Computed values

| crystal | space group | case | theory | remark | result | lab value |
|---|---|---|---|---|---|---|
| GaMoTa2Zn | #26 | - | AM05 | doubtful: it includes the strain energy of another functional's geometry | enthalpy of formation -0.1 eV/atom | - |
| (111)-oriented La6NiSn2 surface | #225 | 17.6 Å film | LDA | doubtful: it includes the strain energy of another functional's geometry | surface energy 0.8 J/m^2 | - |
| GaGe3Ta4V4 | #10 | - | BEEF-vdW | doubtful: it includes the strain energy of another functional's geometry | enthalpy of formation -0.2 eV/atom | - |
| GeO4Si | #82 | substitutional In on the Si site, 12.5% In | GW (G0W0@r2SCAN) | - | calculated widest gap in the density of states around E_F 4.788 eV | - |
| CSSc2 | #166 | - | r²SCAN | - | unit cell dimension a 3.458 angstrom; unit-cell parameter c 17.77 angstrom; ρ 3.627 g cm⁻³; average nearest-neighbour interatomic distance 2.419 angstrom; mean interatomic distance between scandium and its 6 nearest neighbouring atoms 2.494 angstrom | - |
| Ti4CuGa5 | P4/m | (110) surface, 17.5 Å film | PBEsol | - | work function φ 3.7 eV | - |
| (10-10)-oriented CuNi surface | #194 | 8.6 Å film | LDA | doubtful: it includes the strain energy of another functional's geometry | surface energy 2.6 J/m^2 | - |
| PbCdBr2I2 | C2/m | neutral Pb vacancy, 36-atom cell | r2SCAN+D3(BJ) | doubtful: the moment doesn't fit the electron count, so bands are partly filled on this k-mesh | total spin moment per cell 1.761 μB; largest atomic spin magnetic moment 0.105 μB | - |
| (110)-oriented CuMgZr4 surface | #123 | 8.8 Å film | HISS | - | calculated bandgap energy 0.0 eV | - |
| AsCdSbSi | #24 | - | mBEEF | - | V/N 27 Å3/atom | - |
| Sr2CuO2Br | R-3m | (11-20) surface, 6.0 Å film | r²SCAN | - | calculated lowest direct band-gap energy E_dir 1.673 eV | - |
| AsP | #166 | - | LDA | - | N(E) within ~0.4 eV of E_F 0.179 states/eV per atom | - |
| (101)-oriented W5Si3-type Si3V5 surface | - | 8.4 Å film | PBEsol | - | N(E) within ~0.2 eV of E_F 0.774 states/eV per atom | - |
| wurtzite InP | #186 | - | M05-2X | - | calculated widest gap in the density of states around E_F 3.832 eV; calculated gap between the highest occupied and lowest unoccupied levels 3.832 eV | InP (P63mc): band gap 1.42 eV (nanostructure, 300 K, photoluminescence) |
| Br6ReTl2 | #12 | atomically thin sheet, 2 layers | SCAN | not the ground state; doubtful | direction-averaged hole mass m_h (harmonic mean) 2.104 m_0 | - |
| N3Zr4 | #160 | neutral N vacancy (site 1 of 3), 28-atom cell, Zr-rich | MACE-MPA-0 (machine-learned potential) | - | energy of formation -0.1 eV | - |
| Al3Au2NiSc2Zr | - | (010) slab, about 12 Å thick ({10-10} on the underlying hexagonal axes) | HSE12s | - | N(E) within ~0.2 eV of E_F 0.494 states/eV per atom | - |
| (010)-oriented ScZr7 surface | #71 | 9.8 Å film | r2SCAN+SOC | - | N(E) within ~0.2 eV of E_F 1.143 states/eV per atom | - |
| (10-11)-oriented Sb3Te2 surface | #166 | 10.9 Å film | SCAN+rVV10 | doubtful: it includes the strain energy of another functional's geometry | surface energy 0.4 J/m^2 | - |
| (100)-oriented MoTi surface | #59 | 4.4 Å film | HISS | doubtful: it includes the strain energy of another functional's geometry | surface energy 2.6 J/m^2 | - |
| AcHO2 | #4 | substitutional Sc on the Ac site, 1 in 8 | HSE06 | - | unit cell dimension a 4.388 angstrom; unit-cell parameter b 4.107 angstrom; unit-cell parameter c 6.603 angstrom; average distance from the impurity site to the 10 nearest atoms 2.672 angstrom; ΔV/V (per-atom volumes) -3.098 % | - |
| As2Ga4InP3 | #44 | - | PBEsol | - | direction-averaged hole mass m_h (harmonic mean) 0.139 m_0 | - |
| As2Ga6InP5 | #160 | neutral Ga vacancy (site 3 of 6), 42-atom cell, from the pure elements | HSE06 | doubtful: it includes the strain energy of another functional's geometry | energy of formation 2.5 eV | - |
| BiKSe2 | #160 | - | MACE-MPA-0 (machine-learned potential) | - | G_VRH 15.72 GPa; aggregate Young's modulus Y (VRH) 40.39 GPa; second-order elastic constant C11 55.49 GPa; second-order elastic constant C12 22.69 GPa; second-order elastic constant C13 17.56 GPa; second-order elastic constant C33 54.63 GPa | - |